Computed values

SrCu2SnSb2 [P-3m1, No. 164] / MS-PBEl / computed band gap: 0.00 eV
Mo2WIr3AlGe2 [Pm, No. 6] / HISS / computed band gap: 0.00 eV
monoclinic AgCNS / CAM-B3LYP / computed band gap: 6.48 eV [measured: AgCNS (C2/c): band gap = 3.4 eV (powder, nanostructure, diffuse reflectance)]
C5H7F2N5 [Pnma] / DFT-LDA / computed band gap: 3.36 eV
Cu3MnSe2S2 [Cmm2, No. 35] / GGA-PBEsol / computed band gap: 0.00 eV
CdMnSSe [Pmm2], spins alternating (110) planes / revPBE0 / computed band gap: 3.15 eV
hexagonal Mn5Ge3 [P63/mcm, No. 193] / TM / computed band gap: 0.00 eV [measured: band gap = 0 eV (metallic, no gap)]
NbWC2 [Pmm2, No. 25], ε_[100] = +2%, uniaxial / r²SCAN / computed band gap: 0.00 eV
Hf2CoCu3Al2 [P3m1, No. 156], ε_[11-20] = +0.8%, uniaxial / GAM / computed band gap: 0.00 eV
Sr2CaSnO [P4/mmm], on the lattice of Sr2PbSnO / MS1 / computed band gap: 0.00 eV
HfSi5N8 [I-4, No. 82] / GW (G0W0 from HSE06) / computed band gap: 5.17 eV
AuCuS [Cmcm, No. 63] / PBE0 / computed band gap: 1.54 eV
Ag2CdSnTeS2Se [Cm, No. 8] / SCAN0 / computed band gap: 1.56 eV
Ba2AuNiSb2 [P-6m2, No. 187] / HSE12 / computed band gap: 0.00 eV
CaMg2CdTe3Se [Cmcm, No. 63] / sX-LDA / computed band gap: 0.35 eV
Mg2AlBiO6 [R3, No. 146], biaxial ε∥ = -0.8%, (0001) plane / HSEsol / computed band gap: 3.24 eV
Al8N2P4SbAs [Fmm2, No. 42], ε_[001] = +1.5%, uniaxial / r²SCAN / computed band gap: 0.34 eV
SrTiF6 (strontium hexafluorotitanate) [Fm-3m, No. 225] / HSE / computed band gap: 7.08 eV
CsMnBr3 (cesium manganese bromide) [P63/mmc, No. 194], under biaxial strain of +2% in the (0001) plane, other dimensions fixed / PBEsol+DMFT (remark: not the ground state) / computed band gap: 4.38 eV
In5P2Bi2Sb [C2, No. 5], biaxial ε∥ = -1.5%, (001) plane / r²SCAN / computed band gap: 0.00 eV
LiAgGe2 [P-6m2] / HSE12 / computed band gap: 0.53 eV
MgNi2O4 [I41/a, No. 88], FM ordering / LDA+U / computed band gap: 0.46 eV
Hf2Pt2S3Se5 [P3m1, No. 156], at p = 4 GPa / HSE12s (remark: doubtful: the gap is so narrow that the bands may be crossed or inverted) / computed band gap: 0.12 eV
Nb5Ge3 [I4/mcm, No. 140], at p = 15 GPa / HSEsol / computed band gap: 0.00 eV [measured: Nb5Ge3 (I4/mcm) at ambient pressure: band gap = 0 eV (a metal, no gap)]